Computed values

PBE+D3(BJ) predicts that Cd2BiCl (space group R3m) (remark: without LO-TO splitting) has an ω_max(Γ) of 154 cm⁻¹.
LDA predicts that CuPt-ordered InGaSb2 (space group R3m) (at 1 GPa) (remark: without LO-TO splitting) has an ω_max(Γ) of 222 cm⁻¹.
PBEsol gives barium triselenide (BaSe3) (space group P-421m) (uniaxially strained by +3% along [100], zero transverse strain) (remark: without LO-TO splitting) an ω_max(Γ) of 241 cm⁻¹.
GFN1-xTB (tight binding) gives In6SbAs2P3 (space group P31m) ((0001)-plane biaxial strain: -2%) (remark: without LO-TO splitting) an ω_max(Γ) of 346 cm⁻¹.
GFN1-xTB (tight binding) gives the gallium aluminum phosphide Ga2AlP3 (space group I-4m2) ((001)-plane biaxial strain: -2.4%) (remark: without LO-TO splitting) an ω_max(Γ) of 403 cm⁻¹.
RPBE predicts that HfZn3 intermetallic (space group Pm-3m) (remark: without LO-TO splitting) has an ω_max(Γ) of 179 cm⁻¹.
PBEsol predicts that SnSrTi2O6 (space group P4mm) (remark: without LO-TO splitting) has an ω_max(Γ) of 798 cm⁻¹.
MACE-MPA-0 (machine-learned potential) predicts that In2PbHfO4 (space group P-3m1) (remark: without LO-TO splitting) has an ω_max(Γ) of 484 cm⁻¹.
PBEsol gives the gallium aluminum arsenide GaAlAs2 (space group P3m1) (remark: without LO-TO splitting) an ω_max(Γ) of 377 cm⁻¹.
In experiments on unstrained AgF (Fm-3m), the zone-centre TO phonon is 176 cm⁻¹ (low temperature). LDA gives B2 silver(I) fluoride (under biaxial strain of +2% in the (001) plane, other dimensions fixed) (remark: without LO-TO splitting) an ω_max(Γ) of 157 cm⁻¹.
LDA predicts that β-nickel monoaluminide (uniaxially strained by -1% along [111]) (remark: without LO-TO splitting) has an ω_max(Γ) of 335 cm⁻¹.
Stillinger-Weber (force field) predicts that the cadmium mercury zinc sulfide CdHgZnS3 (space group P3m1) ((0001)-plane biaxial strain: -1.2%) (remark: without LO-TO splitting) has an ω_max(Γ) of 450 cm⁻¹.
In the lab, CdO (rocksalt, Fm-3m) shows a highest zone-centre phonon of 262 cm⁻¹ (infrared measurements). LDA gives cadmium(II) oxide (CdO) (space group P4/nmm) (remark: without LO-TO splitting) an ω_max(Γ) of 449 cm⁻¹.
PBEsol predicts that Na2PbClF6 (space group Fm-3m) (remark: without LO-TO splitting) has an ω_max(Γ) of 451 cm⁻¹.
PET-OMAD-S (machine-learned potential) gives Ge9Si (space group I-4m2) (+1.5% [100]/[001] shear strain) (remark: without LO-TO splitting) an ω_max(Γ) of 381 cm⁻¹.
PBE+D3 predicts that 1T-tin(IV) selenide (space group P-3m1) (+1.5% [1-100]/[11-20] shear strain) (remark: without LO-TO splitting) has an ω_max(Γ) of 238 cm⁻¹.
SevenNet-l3i5 (machine-learned potential) gives LaYSc2O6 (space group Pm) (remark: without LO-TO splitting) an ω_max(Γ) of 649 cm⁻¹.
Experiment gives unstrained CaSO4 (Cmcm) a highest zone-centre phonon of 1160 cm⁻¹ (Raman). RPBE gives CaSO4 (space group F-43m) (+2% uniaxial strain along [111]) (remark: without LO-TO splitting) an ω_max(Γ) of 1054 cm⁻¹.
MACE-MPA-0 (machine-learned potential) predicts that the hafnium tungsten vanadium sulfide HfWV2S8 (space group P2/m) (remark: without LO-TO splitting) has an ω_max(Γ) of 384 cm⁻¹.
Experimentally, unstrained LaCl3 (P63/m) has a highest zone-centre phonon of 217 cm⁻¹ (Raman scattering). PBE predicts that hexagonal lanthanum(III) chloride (under biaxial strain of +3.6% in the (0001) plane, other dimensions fixed) (remark: without LO-TO splitting) has an ω_max(Γ) of 225 cm⁻¹.
Experiment gives unstrained Ba2YNbO6 (Fm-3m) a highest zone-centre phonon of 806 cm⁻¹ (powder, Raman). PBEsol gives double perovskite BYNO ((111)-plane biaxial strain: +1%) (remark: without LO-TO splitting) an ω_max(Γ) of 792 cm⁻¹.
optB88-vdW gives a sheet of PbSe (+1.2% biaxial strain in its plane) (remark: without LO-TO splitting) an ω_max(Γ) of 167 cm⁻¹.
MACE-MPA-0 (machine-learned potential) gives H2Mg2SiO5 (space group Imm2) (remark: without LO-TO splitting) an ω_max(Γ) of 3595 cm⁻¹.
MACE-MPA-0 (machine-learned potential) predicts that In3Te2S (space group P-3m1) (remark: without LO-TO splitting) has an ω_max(Γ) of 109 cm⁻¹.
PBE+D3(BJ) predicts that the bismuth niobium bromide BiNbBr8 (space group C2/m) (remark: without LO-TO splitting) has an ω_max(Γ) of 277 cm⁻¹.
LDA gives the tungsten molybdenum oxide WMoO4 (space group P-6m2) (uniaxially strained by -0.5% along [1-100]) (remark: without LO-TO splitting) an ω_max(Γ) of 749 cm⁻¹.
MACE-MPA-0 (machine-learned potential) predicts that Li12Mn4SO11 (space group Amm2) (remark: not the ground state; without LO-TO splitting) has an ω_max(Γ) of 664 cm⁻¹.
PBEsol gives orthorhombic sodium fluoroborate (remark: without LO-TO splitting) an ω_max(Γ) of 1085 cm⁻¹.
LDA predicts that K2S (space group Fm-3m) (remark: without LO-TO splitting) has an ω_max(Γ) of 182 cm⁻¹.
PET-OMAD-S (machine-learned potential) predicts that Hf2ZrN2 (space group R-3m) (remark: without LO-TO splitting) has an ω_max(Γ) of 516 cm⁻¹.
GFN1-xTB (tight binding) predicts that SnSi4C5 (space group P3m1) (remark: without LO-TO splitting) has an ω_max(Γ) of 864 cm⁻¹.
r2SCAN gives GaBNP (space group P3m1) (at 15 GPa) (remark: without LO-TO splitting) an ω_max(Γ) of 946 cm⁻¹.